Formula; Space group; Case; Theory; Calculated smallest direct gap [eV]; experiment
tetragonal hafnium oxide; -; +1.5% uniaxial strain along [001]; DD-RSH-CAM; 7.415; unstrained HfO2 (monoclinic, P21/c): smallest direct gap = 5.61 eV (powder, 300 K, diffuse reflectance)
Li2CdSnTe3Se; No. 8; -; DFT-HSE06; 1.561; -
Al3NO3; No. 166; -; DFT-PBEsol; 4.115; -
tetragonal lead titanate; No. 99; +1.5% uniaxial strain along [110]; DFT-PBEsol; 2.100; -
Ge3Si7; No. 44; -; DFT-r2SCAN; 0.610; -
BaCdO2; No. 166; -; DFT-PBEsol; 2.157; -
rhombohedral barium titanate; -; -; DFT-HSE06; 4.130; BaTiO3 (tetragonal, P4mm): smallest direct gap = 3.13 eV (single crystal, 298 K, from k^2 extrapolation, optical absorption edge)
perovskite-type rubidium tantalate; -; -; DD-r²SCANH; 4.442; -
ZrSe2 (zirconium diselenide); No. 122; -; DFT-HSE06; 2.697; ZrSe2 (P-3m1): smallest direct gap = 1.61 eV
ZnCd3Te4; No. 160; -; HSE12s; 1.636; -
ZnSnP2 (zinc tin phosphide); No. 115; at 4 GPa; DFT-HSE06; 1.616; ZnSnP2 (I-42d) at ambient pressure: band gap = 1.66 eV (298 K, direct)
zinc metagermanate ilmenite; -; +1.2% biaxial strain in the (0001) plane; DSH; 5.611; -
CaC2 (calcium carbide); No. 136; -; DFT-HSE06; 3.481; -
Ge4Se3S; Cm; -; optB88-vdW; 1.109; -
Mg5SSeTe3; R3m; -1.6% uniaxial strain along [0001]; DFT-r2SCAN; 2.384; -
In3AlO6; No. 187; -0.8% uniaxial strain along [11-20]; DD-r²SCANH; 4.078; -